ordered Ga0.5Al0.5P (space group R3m, no. 160)
functional: PBE+D3(BJ)
elastic modulus C44: 44.78 GPa

C49 TiSi2 (space group Cmcm), (001) surface, 5.3 Å film
functional: r2SCAN
remark: doubtful: it includes the strain energy of another functional's geometry
E_surf: 1.8 J/m2

ordered Mg0.75Zn0.25O (space group P4/mmm, no. 123), (110) surface, 10.6 Å thick layer
functional: PBEsol
mean nearest-neighbor separation: 2.098 angstrom
separation of the film's two opposite outermost atomic planes: 8.617 angstrom
separation of the closest pair of atoms: 2.077 angstrom

tellurium (space group P3121, no. 152), (0001) surface, 8.0 Å thick layer
functional: r2SCAN+D3(BJ)
remark: doubtful: it includes the strain energy of another functional's geometry
E_surf: 0.7 J/m2

WSBr (space group F-43m), (001) surface, 15.1 Å film
functional: PBE
valence band maximum below the vacuum level: 4.6 eV

t-hafnium oxide, point defect Ta_{Hf}, 1 of 8 replaced
functional: revPBE
remark: doubtful: it includes the strain energy of another functional's geometry
substitution energy E_sub: 3.4 eV

MnCdTe2 (space group Cm, no. 8), point defect Te_{i}×, vs. pure elements, 32 atoms/cell
functional: PBEsol
E_form: 1.1 eV

BeGeAs2 (space group R3m, no. 160)
functional: r2SCAN
remark: doubtful: it includes the strain energy of another functional's geometry
ΔH_f: -0.2 eV/atom

Al2GaIn3As6 (space group Pm, no. 6)
functional: PBEsol
mean atomic volume: 25 A^3/atom

Fe4Ni (space group I4/mmm)
functional: EAM (force field)
mean atomic volume: 11 A^3/atom

Bi2OS2, atomically thin sheet
functional: r2SCAN
CBM depth below vacuum: 4.0 eV

magnesium titanate, point defect Cl_{O} in a sheet, 1 of 18 replaced
functional: HSE06
remark: doubtful
CBM depth below vacuum: 1.6 eV

MoCo2B4 (space group Immm)
functional: revPBE
near-Fermi-level density of states (DOS, window half-width ≈ 0.2 eV): 0.277 states/eV per atom

Lu4Ag2LiCuS8 (space group Cm)
functional: PBE
hole effective mass m_h* harmonically averaged over directions: 0.586 m_e

diamond cubic Si (space group Fd-3m), (001) surface, 9.5 Å film, hydrogen-capped
functional: LDA
valence band maximum below the vacuum level: 5.2 eV

silver copper sulfide (space group Pnma, no. 62), (010) surface, 4.0 Å thick layer
functional: r2SCAN
calculated band gap E_g: 2.6 eV
experimental value: bulk AgCuS (room-temperature orthorhombic (beta), Cmc21): band gap 0.9 eV (optical diffuse reflectance)